| Formula | Symmetry | Theory | Remark | Theoretical E_g [eV] | expt. |
|---|---|---|---|---|---|
| Cu2ZnSiTe2Se2 | P1 | HSE06 | - | 1.65 | - |
| BaBS3 | P21/c, No. 14 | r2SCAN+rVV10 | - | 2.90 | - |
| S | P3221 | HSE06 | - | 2.85 | S (native sulfur, Fddd): band gap 2.6 eV (approximate) |
| CaTe3O8 | C2/c, No. 15 | HSE06 | - | 3.70 | - |
| FeLa3O6 | Cmc21, No. 36 | r2SCANh | - | 3.89 | - |
| CdAg2GeS4 | I-42m, No. 121 | HSE06 | - | 1.66 | CdAg2GeS4 (orthorhombic, Pna2_1, Pna21): band gap 2.32 eV |
| InLiS2 | Pna21, No. 33 | HSE06 | - | 3.35 | band gap 3.59 eV (298 K) |
| AgYSrS3 | C2/m, No. 12 | HSE06 | - | 1.74 | - |
| Hg2CuBSe4 | I-42m, No. 121 | HSE06 | - | 0.81 | - |
| K3Au3Sb2 | R-3m | HSE06 | - | 1.47 | - |
| MgZnS2 | Pna21 | HSE06 | - | 3.97 | - |
| Sn3Zn3Cu6Se4S8 | Cm, No. 8 | HSE06 | - | 0.93 | - |
| chalcopyrite MgSiAs2 | I-42d | HSE06 | - | 1.77 | band gap 1.83 eV |
| SnPb3Te4 | R3m, No. 160 | HSE06 | without spin-orbit coupling | 0.40 | - |
| YBO3 | R-3c, No. 167 | G0W0 with spin-orbit coupling | - | 8.04 | - |
| SrCa2Lu6O12 | P-6 | HSE06 | - | 4.65 | - |
| spinel Sc2ZnS4 | - | TASK | - | 1.49 | band gap 2.07 eV (powder, diffuse reflectance) |
| InTiZrN | P63mc, No. 186 | r2SCAN | - | 0.00 | - |
| chalcopyrite SnMgAs2 | - | r2SCAN+rVV10 | - | 1.00 | - |
| BaY4Si5O17 | P21/m | HSE06 | - | 6.64 | - |
| Sn3MgLa2Sr2O12 | P1, No. 1 | HSE06 | - | 4.43 | - |
| GaGd3S6 | Cmc21, No. 36 | r2SCAN | - | 2.44 | - |
| Ga2Ti3N | P4132, No. 213 | HSE06 | - | 0.00 | - |
| Ga2MgTe4 | I-4, No. 82 | HSE06 | - | 2.18 | - |
| In3AsP2 | Imm2, No. 44 | r2SCAN | - | 0.68 | - |
| Ga2CaP2 | P63/mmc, No. 194 | HSE06 | - | 0.81 | - |
| Cu3AsSe2S2 | C2 | HSE06 | - | 0.25 | - |
| olivine-type Mg2GeS4 | - | HSE06 | - | 3.48 | - |
| V2Ca2O7 | P-1, No. 2 | HSE06 | - | 4.97 | - |
| Zn4TeSe3 | P-43m, No. 215 | DD-r2SCANH with spin-orbit coupling | - | 2.28 | - |
| In2Ti6Si2O49P12 | R-3, No. 148 | HSE06 | - | 4.49 | - |
| Rh2Se3 | R-3m, No. 166 | r2SCAN+rVV10 | - | 0.00 | - |